DFT results

- MnFe2Pd4Ni5 [Pmm2], +2% biaxial strain in the (001) plane: DFT-PBEsol volume 12.5 Å³ per atom
- ClHNa$_2$ [R$\bar{3}$m], +3% biaxial strain in the (0001) plane, other dimensions held: HSE06@PBE calculated lowest direct bandgap 4.980 eV
- O$_6$Pb$_2$TiZr [Imm2]: rSCAN (remark: doubtful: it includes the strain energy of another functional's geometry) formation energy -2.62 eV per atom
- CrMnO$_4$ [Cmmm], -0.75% uniaxial strain along [100]: DFT-PBEsol a-axis length 6.161 Å, unit cell dimension b 6.212 Å, lattice parameter c 2.861 Å, theoretical density 5.185 g/cm3, mean distance to the closest neighbouring atom 1.873 Å, shortest O–neighbor distance in the first coordination shell 1.871 Å
- α-quartz SiO2 [P3221]: DFT-PBE volume 13.0 Å³ per atom [measured: volume 12.58 Å³/atom (diffraction)]
- SSe$_2$TeZn$_4$ [P3m1], +1.6% biaxial strain in the (0001) plane: GLLB-SC effective mass of electrons 0.14 mₑ
- GeO$_8$SiZr$_2$ [C2/m]: LAK directionally averaged hole effective mass (harmonic mean) 1.827 mₑ
- AlGa$_5$N$_6$ [Cm], -3% biaxial strain in the (001) plane: DFT-PBE effective mass of electrons 0.20 mₑ